{"formula": "tetragonal divanadium hydride", "sg": "I4_1/amd", "xc": "r2SCAN", "cell volume per atom [Å3/atom]": 9.5}
{"formula": "tetragonal HgMn2O4", "sg": "I4_1/amd", "xc": "r2SCAN", "computed smallest direct gap [eV]": 1.00}
{"formula": "LiCoCrF6", "sg": "P42nm", "xc": "r2SCAN+U", "enthalpy of formation [eV per atom]": -2.87}
{"formula": "monoclinic La4C2Cl5", "sg": "P2/m", "xc": "r2SCAN+rVV10", "net magnetization [μB/atom]": 0.00}
{"formula": "monoclinic BiOsO4", "sg": "C2/c", "xc": "r2SCAN", "maximum magnetic moment on an individual atom [Bohr magnetons]": 1.12, "saturation magnetic polarisation J_s [T]": 0.00, "energy gain of the FM state over the most stable alternative spin configuration [meV per magnetic atom]": -208}
{"formula": "Cs2CuMnF6", "sg": "P42/mnm", "xc": "r2SCAN+U", "maximum magnetic moment on an individual atom [Bohr magnetons]": 4.04, "saturation magnetic polarisation J_s [T]": 0.29, "energy gain of the FM state over the most stable alternative spin configuration [meV per magnetic atom]": 13}
{"formula": "trigonal K2FeIO6", "sg": "P-31c", "xc": "r2SCAN+U", "density [g/cm3]": 4.05, "formation energy with respect to competing phases [meV per atom]": 7}
{"formula": "tetragonal NaMgAlF6", "sg": "I-4", "xc": "r2SCAN", "enthalpy of formation [eV per atom]": -3.68}
{"formula": "tetragonal CsZn4P3", "sg": "P4/mmm", "xc": "r2SCAN", "net magnetization [μB/atom]": 0.00}
{"formula": "orthorhombic TiNi4Zn", "sg": "Amm2", "xc": "PBE", "cell volume per atom [Å3/atom]": 12.0}
{"formula": "orthorhombic KB5C", "sg": "Ima2", "xc": "PBE", "net magnetization [μB/atom]": 0.00}
{"formula": "monoclinic Tl2AgBSe4", "sg": "Cm", "xc": "r2SCAN+rVV10", "net magnetization [μB/atom]": 0.00}
{"formula": "Rb2Pb2O3", "sg": "I213", "xc": "r2SCAN", "cell volume per atom [Å3/atom]": 24.0}
{"formula": "Hg2AuGaO4", "sg": "P2/m", "xc": "r2SCAN", "computed band gap [eV]": 0.00}
{"formula": "triclinic calcium diazide", "sg": "P-1", "xc": "r2SCAN", "cell volume per atom [Å3/atom]": 18.0}
{"formula": "orthorhombic Rb2Pt3S4", "sg": "Fmmm", "xc": "HSEsol", "cell volume per atom [Å3/atom]": 24.8, "measured": "volume 25.59 Å³/atom (diffraction)"}
{"formula": "NaCu3S2", "sg": "P-42m", "xc": "HSE06", "enthalpy of formation [eV per atom]": -0.53}
{"formula": "triclinic Mn2MoF7", "sg": "P-1", "xc": "r2SCAN+U", "enthalpy of formation [eV per atom]": -2.82}
{"formula": "cubic Li4Fe3O8", "sg": "P4_132", "xc": "r2SCAN+U", "cell volume per atom [Å3/atom]": 9.3}
{"formula": "monoclinic AgS", "sg": "C2/m", "xc": "r2SCAN+D4", "cell volume per atom [Å3/atom]": 20.9}
{"formula": "monoclinic silver hexathiohypodiphosphate", "sg": "C2/m", "xc": "r2SCANh", "computed band gap [eV]": 2.63}
{"formula": "orthorhombic Cs4NaAu5", "sg": "Amm2", "xc": "HSE06", "computed band gap [eV]": 0.32}
{"formula": "rhombohedral LuIr2", "sg": "R-3m", "xc": "PBE", "bulk elastic modulus [GPa]": 209}
{"formula": "BeGeAs2", "sg": "I-42d", "xc": "HSE06", "cell volume per atom [Å3/atom]": 19.7}
{"formula": "hexagonal Tm6PtSi2", "sg": "P-62m", "xc": "r2SCAN", "cell volume per atom [Å3/atom]": 23.8}
{"formula": "RbMn2TcN4", "sg": "I-42m", "xc": "r2SCAN+rVV10", "net magnetization [μB/atom]": 0.00}
{"formula": "monoclinic boron orthophosphate", "sg": "Cc", "xc": "DD-r2SCANH", "computed band gap [eV]": 11.73}
{"formula": "tetragonal SrMnCl4", "sg": "I4_1/a", "xc": "r2SCAN+U+rVV10", "cell volume per atom [Å3/atom]": 25.9}
{"formula": "rhombohedral Cd2Mn3O8", "sg": "R-3m", "xc": "r2SCAN", "cell volume per atom [Å3/atom]": 11.3, "measured": "Cd2Mn3O8 (C2/m): volume 11.22 Å³/atom (diffraction)"}
{"formula": "α-BIBO", "xc": "G0W0 with the Bethe-Salpeter equation (from r2SCAN)", "lowest direct exciton energy (G0W0+BSE) [eV]": 5.92, "computed excitonic binding energy entering the optical bandgap [eV]": 1.08}
{"formula": "tetragonal NaCu2VSe4", "sg": "P-42m", "xc": "r2SCAN", "density [g/cm3]": 3.90, "formation energy with respect to competing phases [meV per atom]": 12, "atomization energy per atom [eV per atom]": 3.69}
{"formula": "orthorhombic bismuth iron oxide", "sg": "Ima2", "xc": "r2SCAN+U", "maximum altermagnetic splitting ΔE_max [eV]": 0.33, "average altermagnetic spin splitting [eV]": 0.057, "stabilization energy of the best altermagnetic state over the best non-altermagnetic state [meV per magnetic atom]": 53.7}